Computed values

Formula & Space group & System & lab value & Functional & Theoretical E$_{g}$ [eV] \\
\hline
N1 Si1 Ti2 & P6$_{3}$/mmc, no. 194 & - & - & HSE & 0.00 \\
ordered Sr$_{0.5}$Ca$_{0.5}$AlSiO$_{4}$F & C2, no. 5 & - & - & DFT-LDA & 5.19 \\
Pt1 S3 Se3 Sn2 & Cm, no. 8 & - & - & mTASK & 1.65 \\
As3 B2 Ga4 Sb3 & P3m1, no. 156 & - & - & r²SCAN & 0.00 \\
Cs2CuAgPo2 & P-4m2 & - & - & HSE & 0.99 \\
MoSi2-type Ti$_{2}$Pd & I4/mmm, no. 139 & +0.75% biaxial strain in the (110) plane & - & GGA-PBEsol & 0.00 \\
Pd1 Rh1 & I4$_{1}$/amd, no. 141 & - & - & HISS & 0.00 \\
Ag1 Cu1 Hf1 & I4mm, no. 107 & - & - & sX-LDA & 0.00 \\
ordered Na$_{2}$AuP$_{0.5}$Sb$_{0.5}$ & Amm2, no. 38 & - & - & evGW0@r2SCAN & 0.67 \\
V4Ir6AlIn & I4/mmm & - & - & DFT-LDA & 0.00 \\
vacancy-ordered double perovskite rubidium hexachlorostannate & - & - & optical gap 4.42 eV (powder, diffuse reflectance) & HSE & 3.89 \\
rhombohedral lanthanum aluminate & R-3c, no. 167 & -4.5% biaxial strain in the (0001) plane & unstrained LaAlO3 (R-3c): band gap 5.6 eV (single crystal, optical measurement) & r2SCAN+D3(BJ)-ATM & 3.90 \\